- CO2 (P42/mnm): PET-MAD-S 1.6+D3(BJ) (machine-learned potential) (remark: without LO-TO splitting) highest phonon wavenumber at q = 0 (without LO–TO splitting) 2276 cm⁻¹; vs observed: CO2 (alpha-CO2 (cubic), Pa-3): highest zone-centre phonon = 2344 cm⁻¹ (film, 65 K, infrared transmission spectroscopy)
- La$_{2}$Ni$_{2}$O$_{5}$ (C2/c, no. 15), at 6 GPa: DFT (PBEsol) density of states within about 0.4 eV of the Fermi energy 0.266 states/eV per atom, spin polarization P close to the Fermi level -30.19 %, maximum local spin moment 0.871 Bohr magnetons
- SrCu$_{2}$O$_{2}$ (I4$_{1}$/amd, no. 141), +2.25% uniaxial strain along [110]: MACE-MPA-0+D3(BJ) (machine-learned potential) E$_{strain}$ 1.243 meV per atom, longitudinal stress in uniaxial tension (+) or compression (−) 1.222 GPa
- Mn6CoNi (P-6m2): v2-sregTM (remark: doubtful) magnetic moment 0.11 μ_B/atom
- SrPb$_{5}$Te$_{6}$ (C2/m, no. 12): MS1 calculated smallest valence-to-conduction band gap at the same k-point 1.145 eV
- ordered SiS$_{1.5}$Se$_{0.5}$ (P$\bar{1}$, no. 2), P-1 order with 50% unlike pairs: TASK calculated E$_{g}$ 3.88 eV
- AuTaF$_{6}$ (P4$_{2}$/mcm, no. 132), on the lattice of AgTaF6: HSE06 hybrid DFT bulk modulus K 34 GPa
- LiHTe (Pmc2$_{1}$, no. 26): DFT (PBEsol) hole eff. mass (directional harmonic avg.) 0.570 m_0
- Ga5PAs3Sb (Imm2): PET-OMAD-S (machine-learned potential) cell volume per atom 23.2 Å³/atom
- Ti$_{2}$GaC (R3m, no. 160), +2% uniaxial strain along [1-100]: r2SCAN meta-GGA calculated E$_{g}$ 0.00 eV
- Pb$_{3}$GeSe$_{4}$ (R$\bar{3}$m, no. 166): N12 (remark: doubtful: it includes the strain energy of another functional's geometry) ΔE$_{f}$ -0.25 eV per atom
- K$_{2}$N$_{2}$F (C2/m, no. 12): DFT-LDA calculated E$_{g}$ 0.00 eV
- MoCo$_{7}$ (P$\bar{6}$m2, no. 187): DFT (PBEsol) ρ$_{calc}$ 9.850 g/cm^3, nearest-neighbor distance averaged over all atoms 2.438 angstrom, cell length a 4.990 angstrom, c-axis lattice parameter 3.975 angstrom, avg. NN distance at the Mo site (12 neighbors) 2.489 angstrom
- HfZrVSe$_{6}$ (R3, no. 146): rev-vdW-DF2 cell volume per atom 23.2 Å³/atom
- Al$_{4}$N$_{2}$PSb (Cm, no. 8), on the lattice of Ga4N2PSb: r2SCAN+rVV10 nearest-neighbor distance averaged over all atoms 2.024 angstrom, average Al-site bond length (first coordination sphere) 2.018 angstrom
- Zr5VC6 (C2/m): LAK ΔE$_{f}$ -0.81 eV per atom